DFT results

| compound | space group | system | observed | method | remark | result |
|---|---|---|---|---|---|---|
| Ga2AgNaSe4 | I-4, #82 | - | - | PBEsol | - | isotropic aggregate V_S 1.542 km/s; elastic Debye temperature θ_D 176.2 K |
| Mo3GeSi5 (010) surface | Imm2, #44 | t_film = 14.4 Å | - | r2SCAN | - | nearest-neighbor distance averaged over all atoms 2.569 Å; z_max − z_min of the slab's atomic positions 12.85 Å; min. internuclear distance 2.515 Å |
| ZnCd4S4Te | Cm, #8 | neutral v_Cd (site 2 of 4), 30-site supercell, all Δμ = 0 relative to the elemental phases | - | r2SCAN | - | ΔE_f 1.8 eV |
| In3S4 | P-1, #2 | P_S (5-fold site), sublattice concentration 1/20 | - | r2SCAN | - | unit-cell edge length a 3.841 Å; b-axis lattice constant 6.566 Å; cell parameter along the c axis 7.200 Å; average distance from the impurity site to the 5 nearest atoms 2.680 Å; relative variation of the volume per atom -0.654 % |
| AlGaNP (110) surface | Pmc2_1, #26 | t_film = 12.1 Å | - | HSE06 | - | theoretical bandgap energy 2.0 eV |
| Zn3AgRh2 | P4/mmm, #123 | - | - | TM | - | D(E) averaged from about 0.4 eV below to about 0.4 eV above E_F 0.305 states/eV per atom |
| Cs2K4IBr5 | Cmmm | - | - | r2SCAN+D4 | doubtful | hole effective mass m_h* harmonically averaged over directions 1.040 m_e |
| Pb3S2Se (001) surface | Immm, #71 | t_film = 12.7 Å | - | r2SCAN | - | conduction band minimum below the vacuum level 3.2 eV |
| Y7Au2Te2 | Imm2 | - | - | r2SCAN | - | D(E) averaged from about 0.4 eV below to about 0.4 eV above E_F 0.842 states/eV per atom |
| Al6Ga3InAs6Sb4 | C2, #5 | - | - | HSE06 | - | alloy formation enthalpy from the I-4m2 parent compounds Ga2Al3As3Sb2 and In2Al3As3Sb2 1.209 meV per atom |
| ZrHfAsP (11-20) surface | R3m, #160 | t_film = 7.3 Å | - | N12 | - | surface formation energy 1.9 J/m2 |
| GaCu4Gd | F-43m, #216 | - | - | r2SCAN | - | magnetic moment per atom 1.2 Bohr magnetons per atom |
| Mo5Nb4Ta (110) surface | P4/mmm, #123 | t_film = 6.8 Å | - | r2SCAN+SOC | - | D(E) averaged from about 0.2 eV below to about 0.2 eV above E_F 1.100 states/eV per atom |
| copper aluminum telluride | Pm, #6 | two-dimensional crystal, 2L | - | r2SCAN+D3(BJ) | - | ionization energy 4.6 eV |
| wolframite-type zinc tungstate | - | Ni_Zn, sublattice concentration 1/4 | - | HSE06 | - | unit-cell edge length a 4.677 Å; b-axis lattice constant 5.724 Å; cell parameter along the c axis 4.910 Å; average distance from the impurity site to the 6 nearest atoms 2.086 Å; relative variation of the volume per atom -0.797 % |
| AuPd5 (010) surface | Cmmm, #65 | t_film = 11.7 Å | - | WC | - | work function 5.1 eV |
| Zr5Te6 | P-3m1 | S substituting for Te (site 3 of 3), 1 in 18 | - | PBEsol | - | substitutional energy -0.8 eV |
| Ti4C2PSe | P-6m2, #187 | - | - | HSE12 | - | D(E) averaged from about 0.4 eV below to about 0.4 eV above E_F 0.288 states/eV per atom |
| Zr2TiCo6P6 | Fmmm | - | - | r2SCAN | - | magnetic moment per atom 0.3 Bohr magnetons per atom |
| Heusler AlCo2Ti (110) surface | - | t_film = 4.1 Å | - | EAM (force field) | - | surface formation energy 1.5 J/m2 |
| Pb7SnSe8 | P-1 | neutral Pb vacancy (site 3 of 4), 32-atom cell, from the pure elements | - | r2SCAN | doubtful | ΔE_f 1.5 eV |
| NaYP2S6 | P-1 | neutral S vacancy (site 3 of 6), 40-atom cell, from the pure elements | - | GAM | doubtful: it includes the strain energy of another functional's geometry | ΔE_f 1.3 eV |
| Bi4Pt3Te2 | P31m, #157 | - | - | PBEsol | - | bulk modulus K 56 GPa |
| NbTl2CsTe4 (100) surface | I-42m, #121 | t_film = 12.3 Å | - | r2SCAN | - | conduction band minimum below the vacuum level 4.0 eV |
| In3Y6O2 (101) surface | I4/mmm, #139 | t_film = 9.1 Å | - | MS1 | - | D(E) averaged from about 0.2 eV below to about 0.2 eV above E_F 0.712 states/eV per atom |
| Bi2In3Ca (001) surface | C2/c, #15 | t_film = 4.5 Å | - | PBEsol | - | D(E) averaged from about 0.2 eV below to about 0.2 eV above E_F 0.553 states/eV per atom |
| Cs6P2Se5S | Cm, #8 | - | - | SCAN+rVV10 | doubtful | hole effective mass m_h* harmonically averaged over directions 2.229 m_e |
| Sn4Ge3Si5 | Pm, #6 | neutral v_Ge (site 2 of 3), 24-site supercell, all Δμ = 0 relative to the elemental phases | - | HSE06 | doubtful: it includes the strain energy of another functional's geometry | ΔE_f 2.4 eV |
| Zr4N4AtI3 | Fmm2 | - | - | PET-MAD-S 1.6+D3(BJ) (machine-learned potential) | - | formation enthalpy -1.8 eV per atom |
| AlPd2 | Pnma, #62 | Ga_Pd (site 2 of 2), sublattice concentration 1/16 | - | r2SCAN | - | D(E) averaged from about 0.4 eV below to about 0.4 eV above E_F 0.265 states/eV per atom |
| Na3SbO4 | P4122 | - | Na3SbO4 (P2/c): volume = 12.21 Å³/atom (diffraction) | r2SCAN | - | cell volume per atom 12 Å³/atom |
| CuFr2F6 | Fm-3m, #225 | neutral F_i, simulation box of 36 atoms | - | r2SCAN | doubtful | near-E_F spin polarization 99.15 %; net spin magnetic moment per cell 3 Bohr magnetons |